DFT results

HSEsol, of the electrons alone, at long wavelengths gives MgZn2Se3 (Cmc21) a Δn of 0.027 and a refraction index of 2.318.
r2SCAN meta-GGA gives ordered BeGe0.5Si0.5P2 (I-4) a ρ_calc of 2.95 g/cm³, a formation energy with respect to competing phases of 1 meV per atom and a cohesive energy Ec of 4.11 eV/atom.
r²SCAN with the coupling to phonons predicts that Zr4SiC3 (P63/mmc) has an electronic heat capacity coefficient calculated with r2SCAN, after any correction for spin-orbit interaction of 7.06 mJ/(mol K²).
r2SCAN meta-GGA gives Ru2GeP(100) (P21/c) a work function of 4.59 eV.
HSE06 hybrid DFT gives In3AlN4 (Cm) a computed Eg (direct) of 1.47 eV, a bandgap calculated with spin–orbit coupling (SOC) of 1.47 eV, a ρ_calc of 6.31 g/cm³ and a formation energy with respect to competing phases of 126 meV per atom.
r2SCAN meta-GGA gives Ca7Tl3O2 (Cmmm) a hyperbolic window width ΔE of 0.18 eV, a C* value in CIELAB colour space of 5, a L* value of 72, a CIELAB a* of 5, a b* (yellowness/blueness) of 1 and a lowest plasma energy ħω_p over all polarisations of 1.58 eV.
r2SCAN meta-GGA gives ScFeGe(30-31) (P-62m) a γ_surf of 1.73 J/m^2.
linear response in r²SCAN predicts that YZr2N3 (P-3m1) (spin-orbit: if heavy) has an electron-phonon coupling strength of 0.62.
r2SCAN meta-GGA gives BaGa2As2 (P21/c) a computed Kane energy at the minimum direct band gap of 0.26 eV.
r2SCAN meta-GGA gives CaMg4Zn(012) (Pmma) a γ_surf of 0.79 J/m^2.
r²SCAN+rVV10 gives KBa4O5(105) (Immm) a work function of 3.52 eV.
r²SCAN's bands fitted to HSE06's (without spin-orbit coupling) predicts that Bi2SeS2 (Pnma) (temperature: 600, bands: hse06, carriers: electrons, doping: 19) has an input band gap at the HSE06 level of 1.64 eV.
r²SCAN0 predicts that ZnAl10O16 (R3m) has a static dielectric constant of 8.1.
r2SCAN meta-GGA gives the (114) surface of Tc2Fe3Ga3 (Immm) a work function of 4.62 eV.
r2SCAN meta-GGA gives Y2GeSe (R-3m) a formation enthalpy of -1.63 eV/atom.
DFT (PBEsol) gives Ti2ZnIn (P4/mmm) a formation enthalpy of -0.20 eV/atom.
derived from HSE06+D3, and from the Bethe-Salpeter equation (on r²SCAN's bands, from G0W0's gap), with any spin-orbit correction gives PdSeO4 (C2/c) an E_opt (lowest bright exciton, with any SOC correction) of 3.11 eV.
MPB, on r²SCAN with the gap of HSE06 predicts that Sn2Sb2Se5 (Pnma) has a minimum center-to-center spacing of two waveguides at a wavelength of 1550 nm of 717 nm.
r2SCAN meta-GGA gives the (001) surface of Fe5Al6 (Immm) a γ_surf of 1.85 J/m^2.
Experiment gives Ag2CdSiS4 (Pmn21) a band gap of 2.56 eV (powder, diffuse reflectance). DD-r²SCANH with spin-orbit coupling predicts that Ag2CdSiS4 (Pc) has a computed E_gap of 3.03 eV.
r2SCAN meta-GGA gives SrCaCoN2 (C2/m) a magnetic moment per atom of 0.00 μB/atom.
DFT (PBEsol) gives Heusler Co2MnGe an electrical resistivity due to phonon scattering at 300 K along the least resistive direction of 11.04 μΩ cm, a mean spin polarisation of the phonon-limited current of 100 %, an abs(mean current spin polarization), e–ph scattering only of 100 % and a highest spin polarisation of the phonon-limited conductivity along any direction of 100 %.
r2SCAN meta-GGA gives ordered IrBr0.5Cl2.5(010) (Cm) a γ_surf of 0.67 J/m^2.
Meep, on r²SCAN predicts that Bi5Se5S2 (C2/m) has a dense-line contrast of the mask of 94.2 % and a mask's best-focus shift between two pitches of 14.4 nm.